[HSE06] Ba1 O6 Sr1 Ti2 (space group #123) (remark: doubtful: the cells may differ in a second way, such as a distortion that only some of them made, so their differences needn't come from the stated change): calculated band gap = 3.25 eV; vs expt.: Ba0.5Sr0.5TiO3 (alloy, Pm-3m): optical gap 3.96 eV (film)
[GGA-PBEsol] Hf2ZrC3 (space group P-3m1): calculated band gap = 0.00 eV
[LDA] Se1 Te1 W1, free-standing 2D crystal, in the unit cell of ZrSeTe (remark: doubtful: so small a gap may close between the k-points): calculated band gap = 0.02 eV
[GGA-PBE] Hf1 Nb1 O6 Sr2 (space group #123): calculated band gap = 0.00 eV
[GGA-PBEsol] Mo1 Te2, free-standing 2D crystal, in-plane strain: +0.8%, biaxial: calculated band gap = 0.00 eV
[PBE0] As2 In3 Sb1 (space group #156) (remark: doubtful: the step to a band edge, which was taken from another method's bands, may not hold here): calculated band gap = 0.44 eV
[HSE06@PBE] Ba1 Mg1 S2 (space group #166): calculated band gap = 2.94 eV
[LDA] Ge1 Pt4 V1 (space group #187): calculated band gap = 0.00 eV
[GGA-PBEsol] Co2 Mo1 (space group #227): calculated band gap = 0.00 eV
[GGA-PBE] wurtzite ZnSe, (10-10)-plane biaxial strain: -1.2%: calculated band gap = 1.22 eV; vs expt.: unstrained ZnSe (wurtzite, P63mc): band gap 2.8 eV (300 K, direct)
[PBEsol+D3] As1 In4 P3 (space group #8): calculated band gap = 0.29 eV
[LDA] Al2 Ti1 V1 (space group #123): calculated band gap = 0.00 eV
[HSE06@PBE] Nb1 O4 Y1 (space group #115): calculated band gap = 3.87 eV; vs expt.: Nb1 O4 Y1 (monoclinic fergusonite, C2/c): band gap 4.56 eV (powder, 300 K, diffuse reflectance)
[HSE06@PBE] La1 O6 Y3 (space group #146), (0001)-plane biaxial strain: +1.2%: calculated band gap = 5.79 eV
[GGA-PBEsol] Fe6 Mn1 Pt1 (space group #123), uniaxial strain ε = -1% along [110]: calculated band gap = 0.00 eV
[revPBE] Hf2 S4 Se3 Te1 Ti2, free-standing 2D crystal, uniaxial strain of +1.5% parallel to the shortest primitive vector: calculated band gap = 0.15 eV
[GGA-PBEsol] In2 S1 Te1 (space group #127) (remark: doubtful: the gap is so narrow that the bands may be crossed or inverted): calculated band gap = 0.12 eV
[GGA-PBE] Li8SiGeO8 (space group Amm2), +0.5% uniaxial strain along [010]: calculated band gap = 4.44 eV
[revPBE] Hg3 Se1 Te4 Zn2 (space group #160), (0001)-plane biaxial strain: -0.5%: calculated band gap = 0.00 eV
[LDA] 2H-WSe2, (0001)-plane biaxial strain: -1.5%: calculated band gap = 0.84 eV; vs expt.: unstrained WSe2 (layer-type, P63/mmc): band gap 1.2 eV
[rev-vdW-DF2] Ge1 Hf2 Mg1 O6 (space group #146): calculated band gap = 2.99 eV
[rev-vdW-DF2] cubic perovskite BaMoO3, (110)-plane biaxial strain: -1%: calculated band gap = 0.00 eV
[GGA-PBE] As1 Bi2 Ga2 In1 (space group #8): calculated band gap = 0.00 eV
[r²SCAN] cubic perovskite LaAlO3: calculated band gap = 4.01 eV; vs expt.: LaAlO3 (perovskite, R-3c): band gap 5.6 eV